{"compound": "InAuZr", "space_group": "F-43m", "method": "WC", "atomic volume [Å³/atom]": 22.1}
{"compound": "Sc₂Sr₂O₅", "space_group": "C2/m", "system": "under 5 GPa", "method": "r2SCAN meta-GGA", "atomic volume [Å³/atom]": 13.5}
{"compound": "TaAsO₅", "space_group": "P4/nmm", "method": "DFT (PBEsol)", "atomic volume [Å³/atom]": 12.8}
{"compound": "TiZrBa₂Se₆", "space_group": "Fm-3m", "method": "MACE-MPA-0 (machine-learned potential)", "atomic volume [Å³/atom]": 27.6}
{"compound": "VSe (vanadium(II) selenide)", "space_group": "P6₃/mmc", "system": "uniaxially strained by -1% along [0001]", "lab value": "unstrained VSe (P63/mmc): volume 16.59 Å³/atom (diffraction)", "method": "r2SCAN meta-GGA", "remark": "not the ground state", "atomic volume [Å³/atom]": 19.2}
{"compound": "chalcopyrite ZnSnP2", "space_group": "I-42d", "system": "-3% uniaxial strain along [110]", "method": "PET-OMat-S (machine-learned potential)", "atomic volume [Å³/atom]": 22.8}
{"compound": "Ir2Cu2Pd", "space_group": "C2/m", "method": "DFT (PBEsol)", "atomic volume [Å³/atom]": 13.2}
{"compound": "Pd₂WTi₃", "space_group": "Cmmm", "method": "HSE12s+SOC", "atomic volume [Å³/atom]": 15.5}
{"compound": "CuSrN", "space_group": "P4₂/mmc", "lab value": "CuSrN (Pnma): volume 17.92 Å³/atom (diffraction)", "method": "DFT-LDA", "atomic volume [Å³/atom]": 16.3}
{"compound": "Zn₃CaBa₂O₃S₃", "space_group": "R3", "system": "under biaxial strain of -1.5% in the (0001) plane", "method": "r2SCAN meta-GGA", "atomic volume [Å³/atom]": 19.5}
{"compound": "TaNb2W3", "space_group": "P4/mmm", "method": "DFT (PBEsol)", "atomic volume [Å³/atom]": 16.5}
{"compound": "Re3S4SeTe", "space_group": "Cm", "method": "rVV10", "atomic volume [Å³/atom]": 20.1}
{"compound": "ScTeSe", "space_group": "P1", "method": "HSE03", "atomic volume [Å³/atom]": 24.2}
{"compound": "L12 NiAu₃", "method": "SCAN", "atomic volume [Å³/atom]": 15.3}
{"compound": "RhTa", "space_group": "P2₁/m", "method": "r²SCAN+SOC", "atomic volume [Å³/atom]": 15.8}
{"compound": "InAg₂BS₄", "space_group": "I-4", "system": "under biaxial strain of +1% in the (001) plane", "method": "r²SCAN+D3(BJ)", "atomic volume [Å³/atom]": 20.0}